At the HSE level, W2MoSi6 (space group C222) shows a theoretical electronic band gap of 0.34 eV.
At the HSE level, Sc2InAlO6 (space group R3) (under biaxial strain of -1% in the (0001) plane) shows a theoretical electronic band gap of 5.76 eV.
At the GGA-PBE level, InGaAl2O6 (space group R3) (uniaxially strained by +1.6% along [0001]) shows a theoretical electronic band gap of 2.87 eV.
According to GGA-PBEsol, a sheet of WSe2 has a formation energy per atom of -0.47 eV per atom.
According to GGA-PBE, ordered In0.6Al0.4P (space group R3m) has a density of 3.817 g/cc, a mean nearest-neighbor separation of 2.454 Å, a unit-cell parameter a of 4.080 Å, a lattice parameter c of 50.08 Å and a mean distance d_avg of the 4 nearest atoms from the In site of 2.546 Å.
At the MACE-MPA-0 (machine-learned potential) level, a sheet of TaSe2 (+0.75% uniaxial strain along a shortest lattice vector) (remark: without LO-TO splitting) shows a highest-frequency Γ mode without LO–TO splitting of 246 1/cm.
According to rigid-ion Morse (force field), ordered Mg0.5Zn0.5O (space group Cm) (uniaxially strained by -2% along [100]) has an E(ε) − E(0) of 1.144 meV/atom and an axial stress under uniaxial loading (tensile positive) of -1.454 GPa.
At the rev-vdW-DF2 level, TaMoSe4 (space group P-6m2) shows a volume per atom of 21.5 Å^3/atom.
According to GFN1-xTB (tight binding), SnGeSi6 (space group P-42m) (at 2 GPa) has a volume per atom of 22.8 Å^3/atom.
According to DFT-LDA, Ge2SiC (space group P-6m2) has a formation energy per atom of 1.32 eV per atom.
At the PBE0 level, rock-salt BaTe (space group Fm-3m) shows a theoretical electronic band gap of 3.05 eV.
At the GGA-PBE level, a sheet of MoReS2Te2 shows a N(E) within ~0.2 eV of E_F of 0.491 states/eV per atom.
According to MACE-MPA-0 (machine-learned potential), cubic GaN has a volume per atom of 11.7 Å^3/atom. Measurements on GaN (P63mc) find a volume of 11.52 Å³/atom (diffraction).
At the DFT-LDA level, KAgI2 (space group P-3m1) shows a formation energy per atom of -1.12 eV per atom.
At the GGA-PBEsol level, LuTaO4 (space group Cmmm) shows a lowest zone-centre optic mode frequency (negative when imaginary) of -63.50 1/cm, a one-third of the trace of the high-frequency dielectric tensor of 5.073 and a polarization-averaged long-wavelength refractive index of 2.252. As measured, LuTaO4 (M'-type fergusonite, P2/a, P2/c) has an electronic permittivity of 4.18 (ceramic, 300 K, infrared reflectivity fit).
At the rigid-ion Morse (force field) level, SnSi2O6 (space group C222) (under biaxial strain of -1.6% in the (001) plane) shows an E(ε) − E(0) of 2.604 meV/atom and a mean in-plane stress σ_∥ (positive = tensile) of -1.562 GPa.
At the r²SCAN level, Na2CrO4 (space group Cmcm) shows a theoretical smallest direct gap of 2.888 eV.
According to GGA-PBE, OsAl2 (space group I4/mmm) (under biaxial strain of -0.8% in the (001) plane) has a unit-cell parameter a of 3.158 Å, a lattice parameter c of 8.382 Å, a density of 9.699 g/cc, a mean nearest-neighbor separation of 2.611 Å, a shortest bond length from Os to its first coordination sphere of 2.611 Å and a d_max from Os to its first coordination shell of 3.158 Å. As measured, unstrained OsAl2 (I4/mmm) has a = 3.162, c = 8.302 Å.
According to GGA-PBEsol, NaInPCl (space group P2/m) (at 3 GPa) has a volume per atom of 21.2 Å^3/atom.
At the GGA-PBE level, ordered Hf0.5Zr0.5N (space group C2/m) (uniaxially strained by +1.5% along [001]) shows a unit-cell parameter a of 12.26 Å, a b-axis lattice constant of 3.165 Å, a lattice parameter c of 5.585 Å, a density of 10.25 g/cc, a mean nearest-neighbor separation of 2.278 Å and a shortest bond length from N to its first coordination sphere of 2.269 Å.
According to GGA-PBE, Au4GeSiSb4 (space group Amm2) (on the lattice of Au4PbSiSb4) (remark: doubtful) has a N(E) within ~0.2 eV of E_F of 0.479 states/eV per atom.
According to GGA-PBE, TiOF2 (space group P4/mmm) (P = 3 GPa) (remark: doubtful) has an electron effective mass of 1.44 m_0.
At the GGA-PBEsol level, ordered Sn0.5Si0.5O2 (space group Cmmm) (under biaxial strain of -1% in the (001) plane) shows a lowest zone-centre optic mode frequency (negative when imaginary) of 128.2 1/cm, a one-third of the trace of the high-frequency dielectric tensor of 4.039 and a polarization-averaged long-wavelength refractive index of 2.010.
According to PET-OMat-S (machine-learned potential), Ni2ZnTi (space group Fm-3m) has a Hill shear modulus of 41.27 GPa, a VRH-averaged elastic modulus E of 113.9 GPa, a stiffness matrix element C11 of 173.1 GPa, a stiffness matrix element C12 of 149.8 GPa, a stiffness matrix element C44 of 89.15 GPa and a Poisson's ratio from the Hill-averaged bulk and shear moduli of 0.380.
According to HSE, an ultrathin sheet of GdYBr6 has a conduction band minimum below the vacuum level of 3.04 eV.
According to GGA-PBEsol, SrHfO3 (space group Pnma) has a total (electronic + ionic) dielectric constant of 29.2. When it is measured, the static permittivity is 31 (ceramic, at 1 MHz).
At the PET-MAD-S 1.6 (machine-learned potential) level, NaBaIn2GaP4 (space group P-42m) (-3% uniaxial strain along [001]) shows a volume per atom of 27.4 Å^3/atom.
According to GGA-PBE, GeBiSbTe4 (space group I-4m2) has a formation energy per atom of -0.03 eV per atom.
At the DFT-LDA level, Pb2TiVS6 (space group Pmm2) (under biaxial strain of +0.8% in the (001) plane) shows a volume per atom of 21.0 Å^3/atom.
At the GFN1-xTB (tight binding) level, ordered MoS1.75Se0.25 (space group Pm) (uniaxially strained by +1.5% along [010]) (remark: doubtful: it relaxed to a cell whose proportions differ from the given one's by over 8%) shows a volume per atom of 18.4 Å^3/atom.
At the GGA-PBEsol level, CuIn5Se8 (space group P-42m) (-1% biaxial strain in the (001) plane) shows a volume per atom of 26.8 Å^3/atom.
According to GGA-PBE, Sr2TiMnO6 (space group P4/mmm) (P4/mmm site ordering, fraction of unlike pairs = 67%) has a total magnetic moment per atom of 0.30 μB/atom.